First-principles data

Q: What does DFT (PBEsol) give for monoclinic Ag9 Cu1 In2 Sn4 (Cm, no. 8) (uniaxial [100] strain of +2%)?
A: The mean density of states in a window of roughly ±0.4 eV centred on E_F is 0.290 states/eV per atom, the strain energy E_s is 1.275 meV/atom and the uniaxial stress σ (positive in tension) is 0.992 GPa.

Task: estimate the LAK result for trigonal ordered Ta0.75Nb0.25Ni2 (P3m1, no. 156).
Answer: mean density of states in a window of roughly ±0.4 eV centred on E_F 1.208 states/eV per atom

Task: estimate the DFT (PBEsol) result for orthorhombic ordered Ta0.25Nb0.75O2 (Cmmm, no. 65) ([010]–[100] shear strain: +5.4%) (remark: doubtful: this method may have relaxed the cell to another structure than the given one).
Answer: mean density of states in a window of roughly ±0.4 eV centred on E_F 0.461 states/eV per atom

Q: What does DFT (PBE) give for orthorhombic Mg5 Pt5 Sr2 (Amm2, no. 38)?
A: The mean density of states in a window of roughly ±0.4 eV centred on E_F is 0.381 states/eV per atom.

Task: estimate the DFT (PBEsol) result for orthorhombic Fe1 Mn1 Pt2 (Pmmm, no. 47).
Answer: mean density of states in a window of roughly ±0.4 eV centred on E_F 0.684 states/eV per atom and maximum local spin moment 3.529 Bohr magnetons

Task: estimate the DFT (PBEsol) result for hexagonal O18 Sr1 W6 (P6/mmm, no. 191).
Answer: mean density of states in a window of roughly ±0.4 eV centred on E_F 0.173 states/eV per atom

Q: What does DFT (PBE) give for fcc nickel (ferromagnetic order)?
A: The mean density of states in a window of roughly ±0.4 eV centred on E_F is 1.540 states/eV per atom, the DOS spin polarization near E_F is -69.77 % and the maximum local spin moment is 0.669 Bohr magnetons.
Experiment gives Ni (Fm-3m) an ordered moment of 0.6 μB (for Ni, reduced to saturation at 0 K).

Q: What does DFT (PBEsol) give for rhombohedral C7 Hf1 Ta4 W2 (R3m, no. 160) (+1.5% equibiaxial strain in (0001), other strain components zero)?
A: The mean density of states in a window of roughly ±0.4 eV centred on E_F is 0.347 states/eV per atom, the strain energy E_s is 11.44 meV/atom and the mean biaxial stress (tension positive) is 11.10 GPa.

Q: What does DFT-LDA give for orthorhombic Mo2 S8 V1 W1 (Pmm2, no. 25) ((001)-plane biaxial strain: +1.5%)?
A: The mean density of states in a window of roughly ±0.4 eV centred on E_F is 0.245 states/eV per atom.

Q: What does r2SCAN meta-GGA give for Hf3Ta3BC5 (Cm) (-1.6% biaxial strain in the (001) plane)?
A: The mean density of states in a window of roughly ±0.4 eV centred on E_F is 0.244 states/eV per atom.

Task: estimate the PBE+D3(BJ) result for monoclinic Mo1 Re1 Te8 W2 (Pm, no. 6) ((001)-plane biaxial strain: +1.6%).
Answer: mean density of states in a window of roughly ±0.4 eV centred on E_F 0.427 states/eV per atom, strain energy E_s 5.327 meV/atom and mean biaxial stress (tension positive) 2.228 GPa

Task: estimate the r2SCAN meta-GGA result for MnRu (Amm2).
Answer: mean density of states in a window of roughly ±0.4 eV centred on E_F 1.027 states/eV per atom

Q: What does DFT (PBE) give for YNiPdAl3 (P63/mmc)?
A: The mean density of states in a window of roughly ±0.4 eV centred on E_F is 0.463 states/eV per atom.

Q: What does DFT (PBE) give for PtSb2 (Pa-3) (on the lattice of PtBi2)?
A: The mean density of states in a window of roughly ±0.4 eV centred on E_F is 0.273 states/eV per atom.

Q: What does DFT (PBEsol) give for hexagonal FeSe (iron(II) selenide) (P63/mmc, no. 194) (collinear AFM, moments changing sign from one (10-10) plane to the next)?
A: The mean density of states in a window of roughly ±0.4 eV centred on E_F is 1.050 states/eV per atom, the maximum local spin moment is 2.178 Bohr magnetons and the relative energy vs. the run started from ferromagnetic order is -17.19 meV per Fe atom.

Task: estimate the rev-vdW-DF2 result for MoSTe (P3m1) (+1.5% biaxial strain in the (0001) plane, other dimensions held).
Answer: mean density of states in a window of roughly ±0.4 eV centred on E_F 0.128 states/eV per atom

Q: What does r2SCAN meta-GGA give for YTiZr2 (P3m1)?
A: The mean density of states in a window of roughly ±0.4 eV centred on E_F is 1.155 states/eV per atom.

Task: estimate the DFT-LDA result for trigonal C1 N1 Ti2 (P3m1, no. 156) (uniaxial [0001] strain of +1.2%).
Answer: mean density of states in a window of roughly ±0.4 eV centred on E_F 0.316 states/eV per atom

Q: What does DFT (PBE) give for Cu2NiSe3 (P-6m2)?
A: The mean density of states in a window of roughly ±0.4 eV centred on E_F is 0.665 states/eV per atom, the DOS spin polarization near E_F is -15.14 % and the maximum local spin moment is 0.417 Bohr magnetons.

Q: What does r2SCAN meta-GGA give for Ti2PdZn (P4/mmm) (on the lattice of Mn2PdZn)?
A: The mean density of states in a window of roughly ±0.4 eV centred on E_F is 0.893 states/eV per atom.

Task: estimate the LDA (VWN) result for hexagonal In1 Te4 V1 (P-6m2, no. 187) (ferromagnetic order).
Answer: mean density of states in a window of roughly ±0.4 eV centred on E_F 0.835 states/eV per atom and maximum local spin moment 0.000 Bohr magnetons

Task: estimate the DFT (PBE) result for monoclinic Al1 Au1 B7 Ru3 (Pm, no. 6).
Answer: mean density of states in a window of roughly ±0.4 eV centred on E_F 0.273 states/eV per atom

Task: estimate the DFT-LDA result for trigonal Nb3 Se8 V1 (P3m1, no. 156).
Answer: mean density of states in a window of roughly ±0.4 eV centred on E_F 0.689 states/eV per atom, DOS spin polarization near E_F -5.33 % and maximum local spin moment 0.655 Bohr magnetons

Task: estimate the DFT (PBEsol) result for Ta2VC3 (C2/c) (+3.38% shear strain between [100] and [010]).
Answer: mean density of states in a window of roughly ±0.4 eV centred on E_F 0.431 states/eV per atom, strain energy E_s 7.544 meV/atom and shear stress σ_s 6.891 GPa

Q: What does r2SCAN meta-GGA give for monoclinic Co6 Fe7 Ni1 (P2/m, no. 10) ((001)-plane biaxial strain: -1%)?
A: The mean density of states in a window of roughly ±0.4 eV centred on E_F is 0.531 states/eV per atom, the DOS spin polarization near E_F is -50.92 % and the maximum local spin moment is 3.088 Bohr magnetons.

Q: What does SCAN give for orthorhombic Al8 Cu2 Ni5 Rh1 (Cmmm, no. 65)?
A: The mean density of states in a window of roughly ±0.4 eV centred on E_F is 0.353 states/eV per atom.

Task: estimate the rev-vdW-DF2 result for trigonal ordered PtS0.75Se0.5Te0.75 (P3m1, no. 156).
Answer: mean density of states in a window of roughly ±0.4 eV centred on E_F 0.558 states/eV per atom

Q: What does rev-vdW-DF2 give for monoclinic Re1 Te4 W1 (P21/m, no. 11)?
A: The mean density of states in a window of roughly ±0.4 eV centred on E_F is 0.433 states/eV per atom.

Q: What does DFT (PBE) give for VCrSe2 (C2/m) (-1.2% uniaxial strain along [010])?
A: The mean density of states in a window of roughly ±0.4 eV centred on E_F is 0.642 states/eV per atom, the maximum local spin moment is 3.408 Bohr magnetons, the strain energy E_s is 0.845 meV/atom and the uniaxial stress σ (positive in tension) is -1.046 GPa.

Q: What does r2SCAN meta-GGA give for trigonal Hf1 N3 Zr2 (P-3m1, no. 164) (uniaxial [11-20] strain of +1%)?
A: The mean density of states in a window of roughly ±0.4 eV centred on E_F is 0.248 states/eV per atom, the strain energy E_s is 1.661 meV/atom and the uniaxial stress σ (positive in tension) is 4.523 GPa.

Q: What does DFT-LDA give for trigonal B5 In1 N4 P2 (P3m1, no. 156)?
A: The mean density of states in a window of roughly ±0.4 eV centred on E_F is 0.256 states/eV per atom.

Q: What does DFT (PBE) give for cubic Na1 S2 Sn1 (Fd-3m, no. 227)?
A: The mean density of states in a window of roughly ±0.4 eV centred on E_F is 0.482 states/eV per atom.